Simulation summary

Within r2SCAN meta-GGA, monoclinic Cu2Ge3O8 (100) in C2/m, #12 (9.6 Å film) (remark: not the ground state) is found to have an ionization energy of 6.27 eV.
A (110) thin film of BeGeN2 (about 7 Å thick (on the ordered crystal's own axes), with Mg for the outermost Be) was studied in HISS+SOC, where its computed smallest direct gap equals 3.201 eV.
Within MACE-MPA-0 (machine-learned potential), the Ti_Mo^{×} defect in tetragonal Ti2MoBi in P4/mmm, #123 (32-atom cell, from the pure elements) is found to have a defect formation energy of -0.05 eV.
Within optB88-vdW, the (100) surface of SrAu2Ag2 in I4/mmm (8.3 Å film) is found to have a work function of 3.79 eV.
The Nb_V defect in trigonal BaMgAg2V2O8 in P-3, #147 (1 in 6) was studied in r2SCAN0, where its computed widest gap near the Fermi level equals 5.418 eV and its computed gap between filled and empty levels equals 5.418 eV.
The P_Te defect in tetragonal MnZn3Te4 in P-42m, #111 (1 in 16) was studied in r2SCAN meta-GGA (remark: doubtful), where its net spin moment of the cell equals 0.406 μB and its largest spin moment on one atom equals 4.446 μB.
Within DFT-LDA, Na4In4AsP3 in P1 (remark: doubtful: it includes the strain energy of another functional's geometry) is found to have an energy of mixing from NaInP and NaInAs in the C2/m structure of 1.022 meV/atom.
monoclinic Sr3Cu2In4 (110) in C2/m, #12 (4.3 Å film) was studied in r2SCAN meta-GGA, where its mean distance to the nearest neighbour equals 2.714 Å, its distance between the film's outermost nuclei equals 2.742 Å and its shortest distance between two atoms equals 2.556 Å.
monoclinic ordered Cd0.8Hg0.2O in C2/m, #12 was studied in r2SCAN+D3(BJ), where its energy of formation equals -1.08 eV/atom.
The Se_I defect (5-fold site) in tetragonal Cs3LaI6 in P4_2/m, #84 (1 in 24) was studied in HISS, where its computed gap between filled and empty levels equals 2.370 eV, its net spin moment of the cell equals 1 μB and its largest spin moment on one atom equals 0.719 μB.
The Te_In defect in beta-indium(II) selenide in P6_3/mmc, #194 (1 in 16) was studied in DFT-LDA, where its net spin moment of the cell equals 0.998 μB and its largest spin moment on one atom equals 0.209 μB.
Within SevenNet-0 (machine-learned potential), NiSn in P6/mmm is found to have a volume of 17.6 Å³/atom. In the lab, NiSn (P63/mmc) shows a volume of 18.18 Å³/atom (diffraction).
The As_Si defect (site 2 of 3) in orthorhombic WGeSi in Fmm2, #42 (1 in 12) was studied in r2SCAN meta-GGA, where its density of states within about 0.4 eV of the Fermi level equals 0.178 states/eV per atom.
Within GGA-PBEsol, tetragonal Sc5Pd4Al (110) in P4/mmm, #123 (9.3 Å film) is found to have a work function of 3.68 eV.
Within HSEsol, the (100) surface of Sr2Au2Al in Fdd2 (8.1 Å film) is found to have a work function of 2.95 eV.
The O_i^{×} defect in tetragonal Ca8Y in I4/mmm, #139 (27-atom cell) was studied in r2SCAN meta-GGA, where its largest shift of a host atom equals 0.426 Å.
Within GGA-PBEsol, rhombohedral CoPt2Ni4 in R3m, #160 is found to have a lowest optical phonon at the zone centre (negative if imaginary) of 47.20 cm⁻¹.
tetragonal PdCrO4 in I4_1md, #109 was studied in r2SCAN meta-GGA, where its density of states within about 0.4 eV of the Fermi level equals 0.262 states/eV per atom, its spin polarisation near the Fermi level equals 94.23 % and its largest spin moment on one atom equals 1.890 μB.
monoclinic LaY2In3Se6 in C2/m, #12 was studied in GGA-PBEsol, where its shear modulus (Hill average) equals 22.92 GPa, its Young's modulus (Hill average) equals 57.93 GPa, its energy of mixing from YInSe2 and LaInSe2 in the R-3m structure equals 3.605 meV/atom, its Poisson's ratio (Hill average) equals 0.264, its longitudinal speed of sound in a polycrystal equals 3.579 km/s and its transverse speed of sound in a polycrystal equals 2.028 km/s.
LuGaB2O5N in P1 (far pair) was studied in HISS, where its computed widest gap near the Fermi level equals 4.139 eV, its computed gap between filled and empty levels equals 4.139 eV, its net spin moment of the cell equals 2 μB and its largest spin moment on one atom equals 0.522 μB.
monoclinic Co2Pt4Ni3 (100) in C2/m, #12 (12.2 Å film) was studied in HISS, where its density of states within about 0.2 eV of the Fermi level equals 0.271 states/eV per atom, its spin polarisation near the Fermi level equals -10.86 % and its largest spin moment on one atom equals 2.570 μB.
tetragonal TiV5Sn2 in P-4m2, #115 was studied in r2SCAN meta-GGA, where its density of states within about 0.4 eV of the Fermi level equals 1.302 states/eV per atom.
Within rVV10, the La_Ta defect (site 2 of 2) in 4Hb-tantalum(IV) selenide in P6_3/mmc, #194 (1 in 12) is found to have a density of states within about 0.4 eV of the Fermi level of 0.588 states/eV per atom.
hexagonal InYGa in P-62m, #189 was studied in WC (remark: doubtful: it includes the strain energy of another functional's geometry), where its energy of formation equals -0.56 eV/atom.
A sheet of Hf2VSnSe8 in P2/m (2 layers) was studied in GAM (remark: not the ground state), where its net moment equals 0.00 μB/atom.
Within r2SCAN meta-GGA, rhombohedral TlIn2WO3F3 in R3, #146 is found to have an energy of formation of -2.00 eV/atom.
Within HSEsol, Hf2Si in I4/mcm is found to have a density of states within about 0.4 eV of the Fermi level of 0.296 states/eV per atom.
The Co_Mg^{×} defect in cubic MgTaRuCo in F-43m, #216 (32-atom cell, from the pure elements) was studied in TM (remark: doubtful: it includes the strain energy of another functional's geometry), where its defect formation energy equals 0.82 eV.
Within GGA-PBEsol, the Mg_Al^{×} defect in tetragonal MgAg6Al in P4/mmm, #123 (32-atom cell) is found to have a density of states within about 0.4 eV of the Fermi level of 0.285 states/eV per atom.
Within GGA-PBEsol, the W_Ta defect (site 2 of 2) in monoclinic ordered Ta0.25Nb0.75P in Cm, #8 (1 in 4) is found to have a substitution energy of 0.99 eV.
Within r2SCAN meta-GGA, tetragonal TaFe4Al3 (110) in P4/mmm, #123 (10.3 Å film) (remark: doubtful) is found to have a net moment of 0.69 μB/atom.
Vanadium at the chromium position (site 1 of 3) in triclinic TlCr5Se8 in P-1, #2 (1 in 10) was studied in MACE-MPA-0 (machine-learned potential), where its substitution energy equals -0.39 eV.